When wurtzite-stannite Cu₂ZnGeS₄ is calculated with r2SCAN+rVV10, the ΔE_f is -0.56 eV atom⁻¹. When BiCu3S3 (P212121) is calculated with r2SCAN+rVV10, the ΔE_f is -0.29 eV atom⁻¹. When it is measured, the formation enthalpy is -209.9 kJ/mol (powder, 298 K, EMF with solid electrolyte). When Ca₂BeN₂ (P2₁/c, monoclinic) is calculated with r²SCAN, the ΔE_f is -1.07 eV atom⁻¹. When BaMg₃GeN₄ (Cm, monoclinic) is calculated with r²SCAN, the ΔE_f is -0.80 eV atom⁻¹. We ran r2SCAN+U on calcio-olivine (Ca₂SiO₄) and found that its ΔE_f is -3.41 eV atom⁻¹. Measurements on it find a formation enthalpy of -539 kcal/mol (γ, single crystal, 298 K). We ran r²SCAN on Na₂HgSiO₄ (I4̄2m, tetragonal) and found that its ΔE_f is -1.96 eV atom⁻¹. When Ba₄Nb₃O₁₂ (P6₃mc, hexagonal) is calculated with r²SCAN, the ΔE_f is -3.04 eV atom⁻¹. We ran r²SCAN on Y₂HfN₂ (Immm, orthorhombic) and found that its ΔE_f is -1.46 eV atom⁻¹. When MgGa₂GeN₄ (I4̄, tetragonal) is calculated with r²SCAN, the ΔE_f is -0.65 eV atom⁻¹. We ran r2SCAN+rVV10 on Ag₆MgS₄ (P4₂/nmc, tetragonal) and found that its ΔE_f is -0.34 eV atom⁻¹. When Zr₃TiN₄ (R3̄m, rhombohedral) is calculated with r²SCAN, the ΔE_f is -1.91 eV atom⁻¹. When Rb2Au4Cd5 (Fmmm) is calculated with r²SCAN, the ΔE_f is -0.23 eV atom⁻¹. When Mg₃CdO₄ (Pmn2₁, orthorhombic) is calculated with HSE06, the ΔE_f is -2.28 eV atom⁻¹. We ran r2SCAN+rVV10 on Ca₅Au₂ (C2/c, monoclinic) and found that its ΔE_f is -0.54 eV atom⁻¹. We ran PBEsol on Ca₂MgPd₂ (Immm, orthorhombic) and found that its ΔE_f is -0.63 eV atom⁻¹. When Hf₂AlSi₂ (Immm, orthorhombic) is calculated with r²SCAN, the ΔE_f is -0.67 eV atom⁻¹.